Calculated properties

Q: What does r2SCAN give for LiAc2NbO6 (P21/c)?
A: The formation energy is -3.3 eV/atom.

Q: What does r2SCAN give for cobalt digermanide (Cmce, No. 64)?
A: The formation energy is 0.0 eV/atom.

Task: estimate the r2SCAN result for Rb4Li4Cu2Ga2Se5S3 (C2).
Answer: formation energy -1.2 eV/atom

Q: What does r2SCAN give for Cu7NiO4 (R-3m)?
A: The formation energy is -0.5 eV/atom.

Task: estimate the r2SCAN result for B36 H1 Mo36 (I-4m2, No. 119) (spin polarization neglected).
Answer: formation energy -0.5 eV/atom

Q: What does r2SCAN give for B3 Ba4 N6 Na1 (Im-3m, No. 229)?
A: The formation energy is -1.2 eV/atom.

Task: estimate the r²SCAN+rVV10 result for Ag2 Sb1 Y4 (I-42d, No. 122).
Answer: formation energy -0.5 eV/atom

Q: What does r²SCAN+rVV10 give for ordered Zr<sub>0.25</sub>Ti<sub>0.75</sub>N (Pm-3m, No. 221)?
A: The formation energy is -2.0 eV/atom.

Q: What does r²SCAN+rVV10 give for GaTeCl (Pnnm)?
A: The formation energy is -0.9 eV/atom.

Q: What does r²SCAN+rVV10 give for magnesium bromide (P-3m1, No. 164)?
A: The formation energy is -1.7 eV/atom.
As measured, it has a formation enthalpy of -517.4 kJ/mol (C6, trigonal, 298 K).

Task: estimate the r²SCAN+rVV10 result for monoclinic arsenic triselenide (P2<sub>1</sub>/c, No. 14).
Answer: formation energy -0.1 eV/atom
Experimentally, it has a formation enthalpy of -85.9 kJ/mol (at 298 K, by fluorine combustion calorimetry).

Q: What does HSE06+D3 give for Cd1 Cl1 H1 Hg1 S3 Zn1 (P-1, No. 2)?
A: The formation energy is -0.6 eV/atom.

Task: estimate the r2SCAN result for C3 O6 Zr7 (P-31m, No. 162).
Answer: formation energy -2.4 eV/atom

Task: estimate the r2SCAN result for C5 Hf2 Ta4 (C2/m, No. 12).
Answer: formation energy -0.9 eV/atom

Q: What does r²SCAN+rVV10 give for RbK3AcBi3S8 (R32)?
A: The formation energy is -1.2 eV/atom.

Q: What does r2SCAN give for P4 Ti1 V1 (Cm, No. 8)?
A: The formation energy is -0.7 eV/atom.

Task: estimate the LDA result for lanthanum pentanickel (P6/mmm, No. 191).
Answer: formation energy -0.3 eV/atom
As measured, LaNi5 (P6/mmm) has a formation enthalpy of -157.8 kJ/mol (298 K, direct reaction calorimetry).

Task: estimate the r2SCAN result for B2O3 (Pc).
Answer: formation energy -2.5 eV/atom
Experiment gives B2O3 (hexagonal, P3121) a formation enthalpy of -1272 kJ/mol.

Task: estimate the r2SCAN result for La1 O4 Rb1 Si1 (Pnma, No. 62).
Answer: formation energy -3.1 eV/atom

Task: estimate the r2SCAN result for In2 N3 Ta2 Ti2 (R-3m, No. 166).
Answer: formation energy -1.1 eV/atom

Q: What does r²SCAN+rVV10 give for Ba3PtO (Pm-3m)?
A: The formation energy is -1.3 eV/atom.

Task: estimate the r2SCAN result for Ag6 Ga1 Ge1 (P-6m2, No. 187).
Answer: formation energy 0.1 eV/atom

Task: estimate the PBEsol result for Os3 Re1 V12 (Pm-3m, No. 221).
Answer: formation energy -0.3 eV/atom

Task: estimate the r2SCAN result for Ce1 Hf3 O8 (P1, No. 1).
Answer: formation energy -3.7 eV/atom

Task: estimate the r²SCAN+U result for Al2 Ni8 O11 (P-3m1, No. 164).
Answer: formation energy -1.7 eV/atom

Task: estimate the r2SCAN result for B4 Hf2 Pb1 Ta1 (Immm, No. 71).
Answer: formation energy -0.8 eV/atom

Task: estimate the SCAN result for hafnium germanate (I4<sub>1</sub>/a, No. 88).
Answer: formation energy -2.8 eV/atom

Q: What does r2SCAN give for Ta29AsN50 (Amm2)?
A: The formation energy is -1.2 eV/atom.

Q: What does r2SCAN give for Li8TaNb7O24 (R3)?
A: The formation energy is -2.8 eV/atom.

Q: What does r2SCAN give for Be13 Sb1 (Fm-3c, No. 226)?
A: The formation energy is 0.2 eV/atom.

Task: estimate the r²SCAN+U result for Mn1 Ni1 O3 (C2/m, No. 12).
Answer: formation energy -1.6 eV/atom

Task: estimate the r2SCAN result for Au2 Ta1 (Cmcm, No. 63).
Answer: formation energy 0.0 eV/atom